Simulation summary

Compound	Space group	Case	expt.	Method	Calculated E_gap [eV]
ScUB4	P6/mmm, hexagonal	-	-	r2SCAN	0.00
Al5AsO9	Cmc21, orthorhombic	-	-	an optimally tuned hybrid with spin-orbit coupling	7.58
Cr2BaTlRbO8	R3m, rhombohedral	-	-	DD-r²SCANH with spin-orbit coupling	4.90
Sr2Cu2Ga	C2/c	-	-	r2SCAN	0.00
Tl2SrSe2O8	R-3m, rhombohedral	-	-	r2SCAN	4.24
Ba2Au3Zn	P-6m2	-	-	PBE	0.00
TaLiCs2S4	Fddd, orthorhombic	-	-	DD-r²SCANH with spin-orbit coupling	4.99
Pb2Na2O3	R3c, rhombohedral	-	-	HSE06	3.01
hexagonal NbB2	-	-	band gap = 0 eV (AlB2 type, a metal, no gap)	r²SCAN+rVV10	0.00
double perovskite TiCa2SiO6	-	-	-	HSE06	4.08
ThCa2Sb2I2	R-3m, rhombohedral	-	-	HSE06	0.90
Sr2Sn3Bi3	R-3m	-	-	r2SCAN	0.00
ZrSnO3	R-3c	-	-	r2SCAN	2.35
In2CuSi2As5	P1, triclinic	-	-	HSE06	1.05
BaCO3	R3m, rhombohedral	-	-	G0W0 with spin-orbit coupling	7.74
Ti2CN	R-3m, rhombohedral	-	-	r²SCAN+rVV10	0.00
ZnMg2TeO6	R3, rhombohedral	-	-	HSE06	4.30
Ba2OI2	P42/m, tetragonal	-	-	HSE06	3.61
CsGeF3	R3m, rhombohedral	-	-	HSE06	5.18
TlCl	I41/amd, tetragonal	-	TlCl (Pm-3m): band gap = 3.22 eV (indirect)	DD-r²SCANH with spin-orbit coupling	3.50
Rb2IO6N	Cm, monoclinic	-	-	an optimally tuned hybrid with spin-orbit coupling	5.12
LiNa5B2P4	P-1, triclinic	-	-	HSE06	2.54
CaSO4	I222	-	-	HSE06	7.65
PtBaNaH5	Imm2, orthorhombic	start: HSE06	-	GW (G0W0 from HSE06)	2.71
Cu2BaGe2	I4/mmm, tetragonal	-	-	PBE	0.00
AlGa3Se4	P3m1, trigonal	start: r²SCAN	-	GW (G0W0 from r²SCAN)	2.19
SnInLiSe4	I-4, tetragonal	-	-	HSE06	2.31
NaTe2O6	P1, triclinic	-	-	r2SCAN	2.07
Hg2Zn2S3O12	R-3c, rhombohedral	-	-	HSE06	5.19
SnI2	P-3m1, trigonal	-	SnI2 (C2/m): optical gap = 2.57 eV (the direct exciton band, at 13 K, by polarised reflectivity, on a single crystal)	HSE06	2.31
IrLi3H2	P-3m1, trigonal	-	-	r2SCAN	0.00
HfCu2Tl2S4	C2/m, monoclinic	-	-	HSE06	1.19